Computed values

| Crystal | Symmetry | Case | Functional | Remark | Volume [Å^3/atom] | experimental value |
|---|---|---|---|---|---|---|
| CaO2 | I4/mmm | - | DFT-HSE06 | - | 12.3 | - |
| Ti₂Pd₃Pt₃ intermetallic | R-3m, #166 | 2 + 2 superlattice | EAM (force field) | - | 15.5 | - |
| silver gold oxide AgAuO₂ | P2/m, #10 | 1 + 1 superlattice | r2SCAN+D3(BJ) | - | 14.3 | - |
| LaNiCu₂ intermetallic | R3m, #160 | - | DFT-r2SCAN | - | 17.9 | - |
| Zr3Sn | P63/mmc | - | DFT-r2SCAN | - | 22.3 | Zr3Sn (Pm-3n): volume 22.31 Å³/atom (diffraction) |
| MnFePt₂Ni₄ intermetallic | P-4m2, #115 | 2 + 2 superlattice | DFT-r2SCAN | - | 12.5 | - |
| cadmium metasilicate | Pm-3m, #221 | - | DFT-r2SCAN | - | 9.2 | CdSiO3 (P21/c): volume 12.62 Å³/atom (293 K, diffraction) |
| Ti₂Cu₃Ag₃ intermetallic | P2₁/m, #11 | 2 + 2 superlattice | EAM (force field) | - | 15.7 | - |
| ScWFe intermetallic | Imma, #74 | - | DFT-r2SCAN | doubtful | 16.3 | - |
| ordered Mg₀.₅Zn₀.₂₅Cd₀.₂₅S₀.₂₅Se₀.₇₅ | Cm, #8 | 2 + 2 superlattice | DFT-HSE06 | - | 25.2 | - |
| Pd₂AgZn intermetallic | P4/mmm, #123 | - | SOGGA11 | - | 15.8 | - |
| ordered AgIn₀.₅Ga₀.₅O₂ | P2/c, #13 | 2 + 2 superlattice | DFT-PBEsol | - | 13.2 | - |
| MgZnO2 | P4/mmm | 1 + 1 superlattice | r2SCAN-L | - | 9.6 | - |
| Cr₄CoRh intermetallic | F-43m, #216 | 1 + 1 superlattice | DFT-HSE06 | - | 11.5 | - |
| Ti₁₀VCr intermetallic | P-62m, #189 | 1 + 1 superlattice | DFT-r2SCAN | - | 16.9 | - |
| ordered Hf₀.₅Ti₀.₅Pd₃ | P4/mmm, #123 | 2 + 2 superlattice | DFT-r2SCAN | - | 15.3 | - |